| Formula | Symmetry | Case | Functional | Remark | Result | measured |
|---|---|---|---|---|---|---|
| rhombohedral lithium scandium tetrafluoride (LiScF₄) | R3̄m, rhombohedral | under an applied pressure of 1.5 GPa | DFT-PBE | - | volume strain ε_V -2.340 % | - |
| monoclinic ordered Hf₀.₈Ti₀.₂O₂ | C2/m, monoclinic | - | DFT-PBEsol | - | mass density 9.930 g/cm³; average nearest-neighbor distance 2.122 angstrom; lattice constant a 11.66 angstrom; b lattice parameter 3.529 angstrom; lattice constant c 8.595 angstrom; β angle of the conventional unit cell 119.4 degrees | - |
| Nb2MoRu9 | P4/mmm | at 4 GPa | WC | - | mean density of states in a window of roughly ±0.4 eV centred on E_F 1.021 states/eV per atom | - |
| rhombohedral barium titanate | - | - | r2SCANh | - | calculated lowest direct band-gap energy E_dir 3.861 eV | BaTiO3 (tetragonal, P4mm): smallest direct gap = 3.13 eV (single crystal, 298 K, from k^2 extrapolation, optical absorption edge) |
| MoGaAs | I4mm | +0.8% biaxial strain in the (110) plane | DFT-PBEsol | - | volume per atom 15 Å³/atom | - |
| cubic perovskite lead titanate | - | - | AM05 | doubtful | m_e* 0.64 m₀ | - |
| SnPt₂Se₆ | - | isolated sheet, fixed SnPt₂S₆ cell | DFT-r2SCAN | - | E_vac − E_VBM 5.4 eV | - |
| cubic double perovskite strontium chromium rhenium oxide | - | - | DFT-PBE | doubtful | mean density of states in a window of roughly ±0.2 eV centred on E_F 0.252 states/eV per atom; spin polarization near the Fermi level -99.98 %; maximum site-projected spin moment 2.003 μB | - |
| FeNiO2 | P2/m | - | DFT-PBE | - | average distance from the Fe site to its 6 nearest neighbors 2.129 angstrom | - |
| trigonal SrGa₂H₂ | P3̄m1, trigonal | - | PET-OMat-S (machine-learned potential) | - | ΔE_f -0.4 eV per atom | - |
| cubic WRu₃ | Pm3̄m, cubic | - | DFT-r2SCAN | - | volume per atom 14 Å³/atom | - |
| diamond cubic silicon | - | - | optB88-vdW | - | calculated band gap E_g 0.7 eV | band gap = 1.1 eV (diamond cubic) |
| 1T-Li₂MnO₂ | - | under uniaxial strain of +0.5% in the [0001] direction | SevenNet-l3i5 (machine-learned potential) | without LO-TO splitting | maximum zone-center phonon frequency (no LO-TO splitting) 540 cm-1 | - |
| rhombohedral MgBi₂TiO₆ | R3, rhombohedral | - | HSE03 | - | calculated lowest direct band-gap energy E_dir 3.722 eV | - |
| double perovskite cesium sodium indium chloride | - | - | DFT-PBEsol | - | volume per atom 29 Å³/atom | - |
| monoclinic CdSnGe₂O₇ | C2, monoclinic | - | DFT-PBEsol | - | ΔE_f -1.6 eV per atom | - |
| cubic ordered Ge₂.₅Si₀.₅N₄ | F4̄3m, cubic | - | DFT-PBEsol | doubtful: it includes the strain energy of another functional's geometry | ΔE_f -0.2 eV per atom | - |
| Y2Se3 | Pnma | - | rev-vdW-DF2 | - | first-shell Y bond distance (max.) 2.979 angstrom | - |
| hcp Cd | P63/mmc | - | DFT-PBEsol | - | volume per atom 21 Å³/atom | volume = 21.59 Å³/atom (diffraction) |
| Mg2Mn3AlSe8 | R-3m | - | DFT-PBEsol | - | volume per atom 22 Å³/atom | - |
| Sc3AlN4 | R-3m | - | DFT-PBEsol | without LO-TO splitting | maximum zone-center phonon frequency (no LO-TO splitting) 696 cm-1 | - |
| orthorhombic lithium gallium selenide (LiGaSe₂) | Ibam, orthorhombic | - | MACE-MPA-0 (machine-learned potential) | - | G_Hill 9.63 GPa; Young's modulus E in the Hill approximation 24.30 GPa | - |
| orthorhombic ordered Sn₀.₂₅Si₀.₇₅ | Fmm2, orthorhombic | under uniaxial strain of +3% in the [001] direction | DFT-PBEsol | - | volume per atom 25 Å³/atom | - |
| Bi₂Se₂Te | - | isolated sheet | RPBE | - | E_vac − E_VBM 5.9 eV | - |